{"formula": "P3Sc3Y2", "sg": "C2/m", "xc": "r2SCAN+rVV10", "volume [Å³/atom]": 24}
{"formula": "Ba3Mo2O7", "sg": "I4/mmm", "xc": "r2SCAN+U", "volume [Å³/atom]": 15}
{"formula": "C5H4", "sg": "Cm", "xc": "rev-vdW-DF2", "magnetic moment [μB/atom]": 0.0}
{"formula": "Al2Co2S5", "sg": "Pmc2_1", "xc": "r2SCAN+rVV10", "density [g/cm³]": 3.24, "cohesive energy [eV/atom]": 4.56}
{"formula": "AlCo2Mn5", "sg": "P4/mmm", "xc": "r²SCAN", "remark": "not an altermagnet", "spin polarisation of a current along its best direction [%]": 0.00, "largest altermagnetic splitting [eV]": 0.00, "mean altermagnetic splitting [eV]": 0.000}
{"formula": "As4Ba2La2Ni", "sg": "P2_1/c", "xc": "r²SCAN", "volume [Å³/atom]": 30}
{"formula": "zirconyl carbonate (ZrO(CO3))", "sg": "Pbca", "xc": "r2SCAN+rVV10", "volume [Å³/atom]": 11}
{"formula": "trimanganese silicide (Mn3Si)", "sg": "Pm-3n", "xc": "OFR2", "magnetic moment [μB/atom]": 0.0}
{"formula": "Al3O6Ti", "sg": "P1", "xc": "r2SCAN+U", "largest atomic moment [μB]": 0.68, "magnetisation [T]": 0.00, "lead of parallel spins over the best other order [meV per magnetic atom]": -1}
{"formula": "Fe9ThZr2", "sg": "R-3m", "xc": "r²SCAN", "bulk modulus [GPa]": 137}
{"formula": "Cu2O6Ru", "sg": "P2_1/m", "xc": "r²SCAN", "remark": "the magnetic order is undecided", "largest atomic moment [μB]": 0.23, "magnetisation [T]": 0.00, "size of the spin polarisation at Fermi level [%]": 41, "lead of parallel spins over the best other order [meV per magnetic atom]": 0.0}
{"formula": "iron(II) oxide (FeO)", "sg": "P2_1/c", "xc": "r2SCAN+U", "magnetic moment [μB/atom]": 0.0}
{"formula": "FeRu2", "sg": "Cmcm", "xc": "r²SCAN", "shear modulus [GPa]": 138, "Young's modulus [GPa]": 350}
{"formula": "(11-20) FeMn surface", "sg": "R-3m", "xc": "r²SCAN", "work function [eV]": 3.8}
{"formula": "Zr3Se5", "sg": "P-1", "case": "no spin", "xc": "r2SCAN+rVV10", "formation energy [eV/atom]": -1.6}
{"formula": "AlSnTaO6", "sg": "P42nm", "xc": "r2SCAN+rVV10", "magnetic moment [μB/atom]": 0.0}
{"formula": "Ga2O5Ta", "sg": "Cc", "case": "no spin", "xc": "r²SCAN", "volume [Å³/atom]": 12}
{"formula": "Cu2NiO3", "sg": "Cmmm", "xc": "r2SCAN+U", "largest atomic moment [μB]": 1.60, "magnetisation [T]": 0.00, "lead of parallel spins over the best other order [meV per magnetic atom]": -98}
{"formula": "H13Sr2Th4", "sg": "P3m1", "xc": "r²SCAN", "formation energy [eV/atom]": -0.6}
{"formula": "As2LaTi", "sg": "Fd-3m", "xc": "r2SCAN+rVV10", "formation energy [eV/atom]": -1.3}
{"formula": "Mn2O3", "sg": "C2/c", "xc": "r2SCAN+U", "largest atomic moment [μB]": 3.29, "magnetisation [T]": 0.00, "lead of parallel spins over the best other order [meV per magnetic atom]": -24, "lab value": "Mn2O3 (Pbca): ordered moment 3.3 μB (for Mn, 2 K, neutron powder diffraction)"}
{"formula": "CrRhSn2", "sg": "Amm2", "xc": "r²SCAN", "formation energy [eV/atom]": -0.2}
{"formula": "Fr2SrCdAt6", "sg": "P-3m1", "xc": "HSE", "computed band gap [eV]": 2.3}
{"formula": "Ti2ReIr", "sg": "P4/mmm", "xc": "r²SCAN", "density [g/cm³]": 13.28, "energy above competing phases [meV/atom]": 23, "cohesive energy [eV/atom]": 6.83, "states at Fermi level [per eV per atom]": 0.26}
{"formula": "MnTaTe2", "sg": "P3m1", "case": "j: 0.72, double counting: fixed, bands: r2scan, kelvin: 600", "xc": "r2SCAN+DMFT at 600 K with J = 0.72 eV and a fixed double counting", "magnetic ions' share of the states at the poorer edge of the gap by DMFT, taken as 0 if there is no gap or a wide band sets it [%]": 0.00}
{"formula": "N5Nb2Ti2Zr", "sg": "P-6m2", "xc": "r²SCAN", "remark": "the magnetic order is undecided", "largest atomic moment [μB]": 0.24, "magnetisation [T]": 0.08, "size of the spin polarisation at Fermi level [%]": 52, "lead of parallel spins over the best other order [meV per magnetic atom]": 0.0}
{"formula": "La2ZnNiS6", "sg": "Pmc21", "xc": "r2SCAN+rVV10", "formation energy [eV/atom]": -1.5}
{"formula": "Ti4NbAl", "sg": "Cmmm", "xc": "r²SCAN", "bulk modulus [GPa]": 128}
{"formula": "CoFe3O6", "sg": "R3", "xc": "HSE", "computed least direct gap [eV]": 3.06}
{"formula": "α″-Fe8N", "xc": "r²SCAN", "largest atomic moment [μB]": 3.02, "magnetisation [T]": 2.43, "size of the spin polarisation at Fermi level [%]": 39, "lab value": "ordered moment 2.8 μB (α'', powder, for Fe, 298 K, average over Fe sites, approximate, neutron diffraction), saturation magnetisation 2.3 T (α'', bulk material)"}
{"formula": "AlO(OH)", "sg": "Pmn21", "xc": "r2SCAN+rVV10", "volume [Å³/atom]": 7, "lab value": "volume 7.05 Å³/atom (diffraction)"}
{"formula": "rubidium auride (RbAu)", "sg": "Fm-3m", "xc": "r²SCAN", "density [g/cm³]": 5.57, "energy above competing phases [meV/atom]": 75, "cohesive energy [eV/atom]": 2.33, "lab value": "RbAu (CsCl type, Pm-3m): density 6.78 g/cm³"}